DFT results

formula; space group; case; theory; remark; result
(11-2)-oriented LiO₆WYYb surface; P2₁; -; DFT (r2SCAN); -; surface energy γ 1.15 J m-2
O₃₆PbSi₁₇; I-4; neutral oxygen vacancy (V_O); DFT (r2SCAN); -; total magnetic moment change ΔM upon vacancy formation 0.00 Bohr magnetons
BeK₂MgP₂; Ibam; -; hybrid DFT (HSE06); -; calculated direct gap Eg^dir 2.46 eV
Zr2RuSb2; Pn-3m; -; DFT (r2SCAN); -; "mass density 7.39 g/cm3; energy relative to competing phases 283 meV/atom; atomisation energy per atom 5.03 eV per atom; density of states at the Fermi level 0.74 per eV per atom"
CsN₄Th₃; R-3m; -; r²SCAN+rVV10; -; "mass density 9.38 g/cm3; energy relative to competing phases 133 meV/atom; atomisation energy per atom 6.40 eV per atom; density of states at the Fermi level 0.23 per eV per atom"
ordered In₀.₉₅Al₀.₀₅Sb₀.₂As₀.₈; P1; -; hybrid DFT (HSE06); -; calculated energy band gap 0.48 eV
N₂RbV; Pbca; -; r²SCAN+rVV10; -; cell volume per atom 16.7 A^3/atom
GaAl2Se2S2; P-3m1; -; r²SCAN+rVV10; -; cell volume per atom 22.1 A^3/atom
Co₂La₂O₆Sr; C2/m; -; r²SCAN+U; -; magnetization M 0.00 μB per atom
LiAl5Sb4Te2; C2; -; DFT (r2SCAN); -; cell volume per atom 29.6 A^3/atom
Au₂Br₃KRb₄; P4/mmm; -; r²SCAN+rVV10; -; formation energy -1.28 eV per atom
OsPSb; P2₁/c; -; DFT (r2SCAN); -; magnetization M 0.00 μB per atom
ordered Mg₀.₈Zn₀.₂S; P2/m; -; a hybrid's calculation of manganese's light (HSE06 ΔSCF on r²SCAN+U's structure, scaled to measurement); -; Eem(Mn²⁺) 1.86 eV
AlPt₇; Fm-3m; -; DFT (r2SCAN); -; calculated energy band gap 0.00 eV
GeKPd₂; P6₃/mmc; -; DFT (r2SCAN); -; magnetization M 0.00 μB per atom
(101)-oriented Cl₅Cs₃Mg surface; I4/mcm; -; r²SCAN+rVV10; -; surface energy γ 0.25 J m-2
Ge₂Ru₄Y; P4₂/mnm; -; DFT (r2SCAN); -; formation energy -0.45 eV per atom
Be₂Si₃Sr₃Zn; Cmcm; -; DFT (r2SCAN); -; mean formation energy of a set of vacancies 1.93 eV
WSi; P4/nmm; (001) surface; RPBE; on (001), C next to Si and W, O to Si; "dissociation barrier of adsorbed CO (RPBE) 0.62 eV; transition-state energy ETS for dissociative adsorption of CO with the RPBE functional 0.16 eV; RPBE dissociative adsorption energy of CO (adjacent fragments) -1.67 eV"
Ca8Ti7TcO24; P-1; -; DFT (r2SCAN); -; cell volume per atom 11.2 A^3/atom
cadmium tellurate; Pbcn; -; DFT (r2SCAN); -; "mass density 6.38 g/cm3; energy relative to competing phases -43 meV/atom; atomisation energy per atom 3.64 eV per atom"
Gd2Si2O7; C2/m; interstitial He; DFT (r2SCAN); -; change in total cell magnetisation on addition of one helium atom 0.00 Bohr magnetons
GeLaPd; P6₃/mmc; -; DFT (r2SCAN); -; "shear elastic modulus 28 GPa; Young's modulus E 75 GPa"
Ac₆O₁₂W; R-3; -; DFT (r2SCAN); -; formation energy -3.43 eV per atom